Crystal  Space group  System  measured  Method  Remark  Result
Ga₃Rh₄Cr  R3̄m  Rh_Ga (q = 0) center (8-fold site), vs. pure elements, 32 atoms/cell  -  r2SCAN meta-GGA  -  formation enthalpy 2.28 eV
ZnCdBeTe₃  P3m1  -  -  HSE06 hybrid DFT  -  formation enthalpy -0.49 eV per atom
Ti5In3  Cmmm  Ga substituting for In (next to 4 In and 8 Ti), 1 in 12  -  WC  doubtful: it includes the strain energy of another functional's geometry  substitutional energy -0.39 eV
Pt₈Te(001)  I4/mmm  film 7.9 angstroms in thickness  -  DFT (PBEsol)  -  surface formation energy 1.80 J m-2
Cd3Zn3S5Se  P1  Li substituting for Zn (site 1 of 3), 1 in 6  -  LAK  doubtful: it includes the strain energy of another functional's geometry  substitutional energy 0.40 eV
AlSrSiN₃  P2₁  Al_Sr (q = 0) center, periodic cell with 48 atoms  -  DFT-LDA  -  calculated electronic gap between occupied and empty levels 0.443 eV
CaCuF6  R-3  -  -  HISS  -  maximum site-projected spin moment 0.946 μ_B
SiBi₃O₇  P6₃  V_Si (q = 0) center, vs. pure elements, 44 atoms/cell  -  SOGGA  doubtful: it includes the strain energy of another functional's geometry  formation enthalpy 10.04 eV
GaTi₂(001)  Cmcm  film 11.3 angstroms in thickness  -  r2SCAN+SOC  -  electronic density of states near the Fermi level (within about 0.2 eV) 1.225 states/eV per atom
Ge₃AsP₂  C2/m  Sb_Ge center (next to 1 Ge and 3 P), 1 of 18 replaced  -  PET-OMat-S+D3(BJ) (machine-learned potential)  doubtful: it relaxed to a cell whose proportions differ from the given one's by over 8%  substitutional energy 0.83 eV
Cu₃SrSi₂  P6₃/mmc  Al_Si center, 1 of 12 replaced  -  r2SCAN meta-GGA  -  substitutional energy -0.02 eV
Cu₂BaO₂  I4₁/amd  H_O center, 1 of 12 replaced  -  r2SCAN+D4  -  substitutional energy 4.54 eV
Zr2PdNi3In2  P-4m2  Ti substituting for Zr, 1 in 8  -  PET-MAD-S 1.6 (machine-learned potential)  -  substitutional energy 0.40 eV
PbMg₂SiP₄  I4̄  -  -  DFT-LDA  -  average volume per atom 22.8 A^3/atom
stannite-type copper cadmium tin selenide  -  Ru_Cu center, 1 of 8 replaced  -  r2SCAN+D3(BJ)  doubtful: it includes the strain energy of another functional's geometry  substitutional energy 2.18 eV
kesterite CZTSe  -  Cd_Cu center (site 1 of 2), 1 of 8 replaced  undoped Cu2ZnSnSe4 (tetragonal (kesterite or stannite), I-4): band gap 0.95 eV (300 K, spectroscopic ellipsometry)  r2SCAN meta-GGA  -  calculated widest DOS gap near the Fermi level E_F 0.463 eV; calculated electronic gap between occupied and empty levels 0.000 eV